First-principles data

According to r²SCANh, monoclinic Rb2TeS4 [C2/m] (remark: without LO-TO splitting) has a highest optical phonon frequency at Γ of 495 1/cm.
At the HSE06 level, NaAcS2 [I41/amd] shows a computed energy band gap of 3.67 eV.
At the HSE06 level, cubic CrKCs2Cl6 [Fm-3m] shows a computed energy band gap of 4.15 eV.
At the r2SCAN level, monoclinic Mo2ZnO7 [P21] shows a static k value of 7.1.
At the r2SCAN level, MgBeSi2P4 [I-4] shows a crystallographic density D_x of 2.36 g cm⁻³, an energy relative to competing phases of 54 meV per atom and an atomisation energy per atom of 3.98 eV per atom.
At the r²SCAN+U with independent particles and r²SCAN+U's gap, at long wavelengths level, Cu4Mg2V6O21 [P1] shows an independent-particle birefringence Δn in the long-wavelength limit of 0.194 and an independent-particle refractive index in the long-wavelength limit of 2.17.
At the r²SCAN, from the optical spectrum level, monoclinic Hf3C2O [C2/m] shows a plasma frequency ω_p of the free electrons of 5.18 eV.
At the r²SCAN+rVV10 level, tetragonal MgCaSr [P4/nmm] shows a net spin moment of 0.00 μ_B/atom.
At the HSE06 level, trigonal tungsten sulfoselenide [P-3m1] shows a computed energy band gap of 1.39 eV. Experiment gives WSeS (P3m1) an optical gap of 1.9 eV (film, 1 layer, 0 K, photoluminescence).
According to r²SCAN, from the optical spectrum, orthorhombic Sn2NiSr [Cmcm] has a plasma frequency ω_p of the free electrons of 4.38 eV.
At the r2SCAN level, the (211) surface of Bi12SiO20 [I23] shows a specific surface energy of 0.59 J m⁻².
According to r²SCAN, without spin-orbit coupling, over all directions, orthorhombic lead hydroxyiodide [Pnma] has an electron effective mass m* of 0.66 m₀.
According to r2SCAN, Mg3CdO4 [Cm] has a bulk modulus B_0 of 118 GPa.
According to r2SCAN, the tetragonal Pd4PrSb2 (310) surface [P42/mnm] has a WF of 4.06 eV.
At the r2SCAN level, the orthorhombic Os13Mn3 (211) surface [Amm2] shows a specific surface energy of 3.12 J m⁻².
According to r2SCAN, the zincblende magnesium sulfide (110) surface has an IP of 6.60 eV.
According to DD-r²SCANH with spin-orbit coupling, SrZn2O3 [Immm] has an E_g^dir − E_g (DD-r2SCANH) of 0.67 eV.
According to r2SCAN, cubic Hg3MgSe4 [P-43m] has a G-modulus of 14 GPa and an elastic modulus (E) of 39 GPa.
At the r²SCAN with independent particles and HSE06's gap, at 589 nm level, elpasolite GaKRb2F6 shows a birefringence at 589 nm (if below the direct band gap) of 0.000 and an index of refraction at λ = 589 nm (if hν is below the direct bandgap) of 1.43.
At the r²SCAN+D4 level, 1T-titanium ditelluride shows a bulk modulus B_0 of 27 GPa. Measurements on it find a bulk modulus of 28.6 GPa (1T, CdI2-type trigonal, powder, high-pressure synchrotron XRD).
According to HSE06, SrZrN2 [R-3m] has a computed energy band gap of 1.17 eV.
At the HSE06 level, margarosanite (PbCa2Si3O9) shows a κ_ph at 300 K along the most thermally conductive direction, from the BTE at the HSE06 level of 2.17 W/mK.
At the Meep, on r²SCAN level, monoclinic Bi3Te2Se2 [C2/m] shows a wire-grid polarization extinction ratio (PER) at 193 nm of 4.3 dB and a TM transmittance of the wire grid at 193 nm of 18 %.
According to strained cells' levels (r²SCAN, without spin-orbit coupling), monoclinic In2Ag2SiSe6 [Cc] has an electron deformation potential of 1.3 eV.
According to r2SCAN, the monoclinic AgLaSe2 (110) surface [P21/c] has a specific surface energy of 0.54 J m⁻².
At the r2SCAN level, cubic NiRe3Ti4 [Im-3m] (remark: the magnetic order is undecided) shows a net spin moment of 0.05 μ_B/atom.
At the r²SCAN+rVV10 level, tetragonal InRbTe2 [I4/mcm] shows a lattice contribution to the thermal conductivity along a at 300 K (Boltzmann transport, r2SCAN functional) of 1.01 W/mK, a κ_lat,b (300 K, BTE, r2SCAN) of 1.01 W/mK, a c-axis lattice thermal conductivity at 300 K from the Boltzmann transport equation with r2SCAN of 2.35 W/mK, a cutoff MFP giving half of the total lattice thermal conductivity at 300 K by the BTE with the r2SCAN meta-GGA of 15.8 nm, a direction-averaged phonon thermal conductivity of the isotopically pure crystal at 300 K from the Boltzmann transport equation with r2SCAN of 1.46 W/mK and a τ_4ph⁻¹/τ_tot⁻¹ for heat-carrying modes (r2SCAN-BTE, T = 300 K) of 13.0 %.
According to r2SCAN, α-BiB3O6 [C2] has a G-modulus of 32 GPa and an elastic modulus (E) of 79 GPa.
According to r²SCAN+D4, the rhombohedral Sb2Se2S (0001) surface [R-3m] has an IP of 5.40 eV.
According to r²SCANh, monoclinic TmPb2SbO6 [C2/c] has a mean atomic volume of 14.0 Å³ per atom.
According to r²SCAN with the gap of HSE06, with independent particles, rhombohedral lutetium carbodiimide [R32] has an extinction coefficient k of the film at 193 nm of 0.82 and a real part of the film's complex refractive index at 193 nm of 2.21.
According to r²SCAN+U, tetragonal Fe3YBa2O8 [P4/mmm] has a net spin moment of 0.00 μ_B/atom.